Simulation summary

| Crystal | Symmetry | Case | Method | Remark | Result | measured |
|---|---|---|---|---|---|---|
| AlB2-type Al2Th | - | - | MACE-MPA-0 (machine-learned potential) | - | compression modulus 88 GPa | - |
| As2O7Sn2 | P2_1/c | - | MACE-MPA-0 (machine-learned potential) | - | isotropic shear modulus μ (Hill approximation) 16.70 GPa; VRH Young's modulus 38.76 GPa; ν_VRH 0.161; longitudinal wave speed cL in a polycrystal 3.116 km/s; polycrystalline transverse sound velocity 1.981 km/s; elastic Debye temperature θD 248.8 K | - |
| Ge2NiPd | Pmc2_1 | (001) biaxial strain, ε = -4.5% | r2SCAN | - | maximum distance from Ge to its first-shell neighbors 2.911 Å; ε⊥ (normal to the (001) plane) 5.982 % | - |
| LiCrTiO4 | Imma | +2.4% biaxial strain in the (010) plane | MACE-MPA-0 (machine-learned potential) | - | E_strain 7.564 meV per atom; ⟨σ∥⟩ (tension positive) 4.684 GPa | - |
| CrKLaO4 | Cmmm | AFM stacking of FM (001) layers | PBEsol | - | maximum spin magnetic moment on a single atom 1.895 μB | - |
| beta-Ti3Au | Pm-3n | +0.8% biaxial strain in the (001) plane | PBEsol | without LO-TO splitting | ω_max(Γ) 315 1/cm | - |
| 15R-SiC | R3m | +1.2% biaxial strain in the (0001) plane | PBEsol | - | me* 0.34 m_0 | unstrained SiC (15R, R3m): electron mass = 1 m_e |
| BiO2TeY | I4mm | +0.8% strain applied along the [100] axis | optB88-vdW | - | calculated band-gap energy 0.95 eV | - |
| klockmannite CuSe | P6_3/mmc | (0001) biaxial strain, ε = +2.4% | LDA | - | lattice parameter a 4.011 Å; c-axis length 16.84 Å; mass density 6.051 g/cm³; average nearest-neighbour interatomic distance 2.367 Å; minimum first-shell coordination distance d_min of Se 2.316 Å; maximum distance from Se to its first-shell neighbors 2.411 Å | unstrained CuSe (P63/mmc): density = 6 g/cm³; unstrained CuSe (hexagonal, P63/mmc): a = 3.94, c = 17.26 Å |
| As3Ga4Sb | P-43m | -1.5% strain applied along the [110] axis | GFN1-xTB (tight binding) | - | E_strain 1.308 meV per atom; σ (uniaxial, tension positive) -1.136 GPa | - |
| LaTl3 | Pm-3m | on the lattice of LaIn3 | PBEsol | - | compression modulus 71 GPa | - |
| CGe4Si5 | Imm2 | - | LDA | doubtful | elastic Debye temperature θD 523.6 K | - |
| In2SSe | P3m1 | pressurized to 4.5 GPa | PET-OMAD-S+D3(BJ) (machine-learned potential) | - | volume 23.6 Å^3/atom | - |
| GeN8Si2Sn3 | C2 | - | PBEsol | - | lattice parameter a 9.760 Å; length of lattice vector b 7.140 Å; c-axis length 6.799 Å; mass density 5.755 g/cm³; average nearest-neighbour interatomic distance 1.816 Å; interaxial angle β in the conventional cell 133.3 deg | - |
| BeHgTe4Zn2 | P-4m2 | Pmm2-type order, 57% pairs of dissimilar atoms | PBEsol | - | volume 27.9 Å^3/atom | - |
| HfO4W | Cmmm | (001) biaxial strain, ε = -2.4% | WC | - | calculated band-gap energy 0.00 eV | - |
| HfW2N3 | P-3m1 | at 16 GPa | PBE | - | relative change in volume ΔV/V0 -4.404 % | - |
| NbSi2Ti | Pmmm | - | LDA | - | lowest zone-centre optic mode frequency (negative when imaginary) -73.10 1/cm | - |
| FeMnSe2 | P-3m1 | uniaxial strain ∥ [0001]: -2.4%, transverse dimensions constant | PBE | - | mean carrier speed at the Fermi energy 3.110 10⁵ m/s; maximum spin magnetic moment on a single atom 3.630 μB; E_strain 4.880 meV per atom; σ (uniaxial, tension positive) -3.761 GPa | - |
| NbMo3S8 | Imm2 | -1.6% uniaxial strain along [100] | PBE+D3(BJ) | - | maximum distance from Nb to its first-shell neighbors 2.447 Å; average strain perpendicular to the loading direction 0.271 % | - |
| NbO6RuSr2 | P4/mmm | - | r2SCAN | doubtful | spin polarisation near the Fermi level -78.65 % | - |
| La2YAlO6 | Amm2 | - | MACE-MPA-0 (machine-learned potential) | - | lowest zone-centre optic mode frequency (negative when imaginary) 87.85 1/cm | - |
| BaHf2O6Pb | Pmm2 | +2.4% strain applied along the [001] axis | SCAN | - | E_strain 4.438 meV per atom; σ (uniaxial, tension positive) 3.866 GPa | - |
| zinc blende InSb | F-43m | - | PBE+D3(BJ) | - | volume 34.6 Å^3/atom | volume = 33.98 Å³/atom (diffraction) |